{"formula": "GeSi5", "sg": "P3m1", "case": "under biaxial strain of -1.5% in the (0001) plane", "xc": "GLLB-SC", "theoretical min. direct gap [eV]": 2.044}
{"formula": "BeCN2", "sg": "I-4m2", "xc": "GW (G0W0@HSE06)", "theoretical min. direct gap [eV]": 6.737}
{"formula": "Ca6S5", "sg": "C2/m", "xc": "HSE06 hybrid DFT", "theoretical min. direct gap [eV]": 1.005}
{"formula": "BaSrSbCl", "sg": "R3m", "xc": "GLLB-SC", "theoretical min. direct gap [eV]": 2.617}
{"formula": "3R-WS2", "sg": "R3m", "case": "+4.5% shear strain between [1-100] and [11-20]", "xc": "LDA (VWN)", "theoretical min. direct gap [eV]": 1.852, "expt.": "unstrained WS2 (3R, R3m): smallest direct gap 2.06 eV (77 K, A exciton transition energy, exciton binding not added)"}
{"formula": "Ga2Se2S", "sg": "Cm", "case": "-4.5% biaxial strain in the (100) plane", "xc": "HSE06+D3(BJ)", "theoretical min. direct gap [eV]": 2.169, "E(ε) − E(0) [meV per atom]": 46.96, "avg. in-plane stress (+ = tension) [GPa]": -8.178}
{"formula": "Y2CdSiO6", "sg": "R-3", "xc": "AM05", "theoretical min. direct gap [eV]": 3.908}
{"formula": "rutile GeO2", "sg": "P42/mnm", "xc": "PBEsol+SOC", "theoretical min. direct gap [eV]": 1.640, "expt.": "band gap 4.68 eV (rutile, 10 K, optical absorption)"}
{"formula": "TaIrSi", "sg": "F-43m", "case": "-1.5% biaxial strain in the (001) plane", "xc": "evGW0@r2SCAN", "theoretical min. direct gap [eV]": 1.976}
{"formula": "CdBe4Te5", "sg": "I-4m2", "case": "ε_[001] = +1.6%, uniaxial", "xc": "HISS", "theoretical min. direct gap [eV]": 2.800, "E(ε) − E(0) [meV per atom]": 1.451, "uniaxial stress (+ tensile, − compressive) [GPa]": 1.206}
{"formula": "Zn5S2Se3", "sg": "Imm2", "case": "-1.2% uniaxial strain along [010]", "xc": "r2SCAN50", "theoretical min. direct gap [eV]": 5.326, "expt.": "ZnS0.4Se0.6 (alloy, F-43m): band gap 2.83 eV (film, optical transmittance)"}
{"formula": "zirconium(IV) molybdate (ZrMo2O8)", "sg": "Pmn2_1", "xc": "r2SCAN+SOC", "theoretical min. direct gap [eV]": 3.771}
{"formula": "PbSrTe2", "sg": "R-3m", "xc": "GLLB-SC", "theoretical min. direct gap [eV]": 2.783}
{"formula": "AuAlS2", "sg": "P2/c", "xc": "GGA-PBEsol", "theoretical min. direct gap [eV]": 1.178}
{"formula": "Ta2O5", "sg": "C2/m", "case": "at 12 GPa", "xc": "DFT-LDA", "theoretical min. direct gap [eV]": 2.071, "expt.": "Ta2O5 (Amm2) at ambient pressure: band gap 4.0 eV (powder, diffuse reflectance)"}
{"formula": "delafossite silver indium oxide", "sg": "R-3m", "case": "ε_[1-100] = -1.2%, uniaxial", "xc": "HSE06 hybrid DFT", "theoretical min. direct gap [eV]": 2.523, "E(ε) − E(0) [meV per atom]": 0.972, "uniaxial stress (+ tensile, − compressive) [GPa]": -1.753, "expt.": "unstrained AgInO2 (3-layer polytype, R-3m): smallest direct gap 3.0 eV (powder, diffuse reflectance)"}
{"formula": "CuNa2RbSe2", "sg": "I4mm", "xc": "B3LYP", "theoretical min. direct gap [eV]": 3.577, "median optical transition energy [eV]": 6.829}
{"formula": "Cs2Cd2SnTe4", "sg": "C2/m", "case": "-1% uniaxial strain along [100]", "xc": "HSE06 hybrid DFT", "theoretical min. direct gap [eV]": 1.921}
{"formula": "SnTi2PbO6", "sg": "Amm2", "case": "under biaxial strain of +2.4% in the (001) plane", "xc": "HSE06 hybrid DFT", "theoretical min. direct gap [eV]": 2.297}
{"formula": "Hf3S2SeTe3", "sg": "R3", "xc": "HISS", "remark": "doubtful", "theoretical min. direct gap [eV]": 1.544}
{"formula": "BaBiO2Cl", "sg": "I4mm", "xc": "evGW0@r2SCAN", "theoretical min. direct gap [eV]": 3.546, "expt.": "BaBiO2Cl (Cmcm): band gap 3.71 eV (powder, UV-vis diffuse reflectance)"}
{"formula": "GaInN2", "sg": "R-3m", "xc": "N12", "theoretical min. direct gap [eV]": 0.850, "expt.": "In0.5Ga0.5N (alloy, wurtzite, P63mc): band gap 1.75 eV (film, 295 K, optical absorption)"}
{"formula": "ZnK2Cs2As2", "sg": "R-3m", "case": "using the Cs2K2ZnSb2 cell parameters", "xc": "HSE06 hybrid DFT", "theoretical min. direct gap [eV]": 1.092}
{"formula": "Al2TeSe", "sg": "R3m", "xc": "HSEsol", "theoretical min. direct gap [eV]": 1.981}
{"formula": "Ba4SSe3", "sg": "R-3m", "case": "using the Pb4SSe3 cell parameters", "xc": "r2SCAN meta-GGA", "theoretical min. direct gap [eV]": 1.968}
{"formula": "Cl", "sg": "Cmce", "case": "at 2 GPa", "xc": "HISS", "theoretical min. direct gap [eV]": 5.087}
{"formula": "Hg4SnSe5", "sg": "I-4", "case": "using the SnCd4Se5 cell parameters", "xc": "B3LYP", "theoretical min. direct gap [eV]": 1.800}
{"formula": "gamma-phosphorus(V) nitride", "case": "at 8 GPa", "xc": "PBE0-1/3", "theoretical min. direct gap [eV]": 6.308}
{"formula": "Ag2PbSe2", "sg": "I4/mmm", "xc": "r2SCAN meta-GGA", "theoretical min. direct gap [eV]": 0.429}
{"formula": "RbKSe", "sg": "P42/mmc", "xc": "HSE06 hybrid DFT", "theoretical min. direct gap [eV]": 2.811}
{"formula": "zirconium disulphide (ZrS2)", "sg": "C2/m", "xc": "GW (G0W0@r2SCAN)", "theoretical min. direct gap [eV]": 2.000}
{"formula": "BiRb2IO6", "sg": "Fm-3m", "xc": "evGW0@r2SCAN", "theoretical min. direct gap [eV]": 3.433}